Computed values

Formula & Symmetry & System & Theory & Result & measured \\
\hline
Cr$_4$ZnSb$_4$Te & R3m, no. 160 & - & r²SCAN & V/N 23 Å^3/atom & - \\
K$_2$PdBrF$_3$ & Pmc2$_1$, no. 26 & - & GW (G₀W₀@HSE06) & calculated energy band gap 4.8 eV & - \\
ErRhZn & Pnma, no. 62 & - & GGA-PBE & volumetric mass density 9.97 g cm⁻³; formation energy ΔE$_{cp}$ relative to the most competing phases -78 meV per atom; density of states at the Fermi level 0.46 per eV per atom & - \\
LiH$_2$PO$_4$·H$_2$O & P1, no. 1 & - & r2SCAN+D4 & E$_f$ -1.7 eV atom⁻¹ & - \\
V$_2$AsCl & R$\bar{3}$m, no. 166 & - & r²SCAN & E$_f$ -0.7 eV atom⁻¹ & - \\
TaIr$_3$ & P6$_3$/mmc, no. 194 & - & GGA-PBE & E$_f$ -0.7 eV atom⁻¹ & - \\
KLaF$_4$ & P4/mmm, no. 123 & - & r2SCANh & net magnetic moment μ 0.0 Bohr magnetons per atom & - \\
Ba3Ac2Sb2Se3 & R3m & compare: mixture & PBE against the same mixture & PBE energy relative to the mixture of competing phases 41 meV per atom & - \\
MoO$_3$ & Pm$\bar{3}$m, no. 221 & spin-restricted & GGA-PBE & V/N 14 Å^3/atom & MoO3 (Pnma): volume 12.68 Å³/atom (293 K, diffraction) \\
Ni$_2$ZnSn & Fm$\bar{3}$m, no. 225 & - & r²SCAN & volumetric mass density 9.33 g cm⁻³; atomization energy per atom 3.67 eV atom⁻¹; density of states at the Fermi level 0.42 per eV per atom & - \\
Lu$_2$Se$_3$ & C2/m, no. 12 & - & r2SCAN+rVV10 & V/N 24 Å^3/atom & - \\
LuInO$_3$ & Pnma, no. 62 & - & r²SCAN & V/N 13 Å^3/atom & - \\
HgZn3Te4 & P-4m2 & - & r²SCAN & E$_f$ -0.5 eV atom⁻¹ & - \\
AlHSe & C2/m, no. 12 & - & r2SCAN+rVV10 & net magnetic moment μ 0.0 Bohr magnetons per atom & - \\
SrFe2O4 & Cmc21 & - & HSE & V/N 14 Å^3/atom & SrFe2O4 (P21/c): volume 14.32 Å³/atom (diffraction) \\
KNa$_2$VO$_4$ & Pmn2$_1$, no. 31 & - & r²SCAN & calculated energy band gap 4.5 eV & - \\
InNi$_4$Tm & #216 & - & GGA-PBEsol & V/N 14 Å^3/atom & volume 14.25 Å³/atom (diffraction) \\
Rb$_2$MnBr$_6$ & Fm$\bar{3}$m, no. 225 & - & r²SCAN & V/N 32 Å^3/atom & - \\
BiCuOS & P4/nmm & - & HSE & calculated minimum direct band gap 1.58 eV; volumetric mass density 8.31 g cm⁻³; formation energy ΔE$_{cp}$ relative to the most competing phases -39 meV per atom & band gap 1.07 eV (approximate) \\
Ra2MnIF5 & Immm & - & HSE & net magnetic moment μ 0.0 Bohr magnetons per atom & - \\
PbF$_3$ & P4$_2$/mcm, no. 132 & - & r²SCAN & volumetric mass density 6.91 g cm⁻³; atomization energy per atom 3.66 eV atom⁻¹ & - \\
CsMn$_3$O$_6$ & Cm, no. 8 & - & r2SCAN+U & volumetric mass density 4.17 g cm⁻³; formation energy ΔE$_{cp}$ relative to the most competing phases -18 meV per atom & - \\
CdMn$_2$O$_3$ & Cc, no. 9 & start: HSE06 & DFT (HSE06) & HSE06 starting-point band gap for G0W0 1.20 eV & - \\
Fe$_2$Cr$_2$O$_9$ & C2/m, no. 12 & - & r2SCAN+U & E$_f$ -1.6 eV atom⁻¹ & - \\